Computed values

Formula	Symmetry	System	Theory	Remark	Result	observed
cobalt nickel silicide (CoNi₂Si₆)	P-3m1, #164	neutral Si on the Ni site, 36-atom cell, from the pure elements	MACE-MPA-0 (machine-learned potential)	-	defect formation energy 2.91 eV	-
Ga3As2Sb	I-4m2	(100) surface, 8.4 Å film	BLYP	doubtful: it includes the strain energy of another functional's geometry	surface formation energy 0.37 J m⁻²	-
zirconium(III) chloride	P6₃/mcm, #193	W atom occupying a Zr lattice site, 1 in 6	DFT-PBE	-	density of states N(E) averaged over approximately EF ± 0.4 eV 0.390 states/eV per atom	-
Ni-Al compound Ni₂Al₅	R-3m, #166	Si atom occupying an Al lattice site (site 2 of 3), 1 in 20	DFT-PBEsol	doubtful: the cell, or its vacuum, may be too small for this result	mean dopant-site bond length (CN = 12) 2.789 Å	-
ordered Sb₂Se₁.₅Te₁.₅	Pm, #6	-	PET-OMAD-S+D3(BJ) (machine-learned potential)	-	K0 36 GPa	-
Zr-Pt compound ZrPt	-	thin film exposing the (001) face, about 8 Å thick	DFT-PBEsol	-	cell parameter a 3.393 Å; lattice parameter b 10.31 Å; avg. NN distance rNN 2.681 Å; thickness t measured between outermost atomic centres 6.254 Å	-
ordered InCl₀.₅Br₀.₅	Amm2, #38	two-dimensional (2D) nanosheet, 3 layers	rev-vdW-DF2	doubtful	EA 3.36 eV	-
willemite-II trisilicon tetranitride	-	neutral N monovacancy, 28-atom cell	DFT (LDA)	-	net spin magnetic moment per cell 0.999 μ_B; maximum atom-resolved spin moment 0.199 μ_B	-
W₃Ti₂SiC₆	P-62m, #189	-	DFT (r2SCAN)	doubtful: the cell and its end members may not have kept one structure	energy of mixing ΔE_mix (reference states: WSiC₂ and WTiC₂, both in space group P3m1) 52.04 meV per atom	-
ordered GaSe₀.₅S₀.₅	P-6m2, #187	Zn atom occupying a Ga lattice site (next to 1 Ga and 3 Se), 1 in 16	PBE+D3(BJ)	-	cell parameter a 3.714 Å; c-axis length 15.45 Å; mean dopant-site bond length (CN = 4) 2.425 Å; atomic volume change ΔΩ/Ω0 -0.738 %	-
Cs2BiSbO4	C2	N substituting for O (next to 1 Sb), 6.25% N	DFT (LDA)	doubtful: it relaxed to a cell whose proportions differ from the given one's by over 8%	net spin magnetic moment per cell 1 μ_B; maximum atom-resolved spin moment 0.426 μ_B	-
hexagonal diamond elemental silicon	P6₃/mmc, #194	(0001) facet, 6.4 Å film, hydrogen-capped	DFT-PBEsol	-	computed band gap 1.24 eV	bulk Si (4-layer polytype, P63/mmc): band gap = 1.2 eV (optical transmission)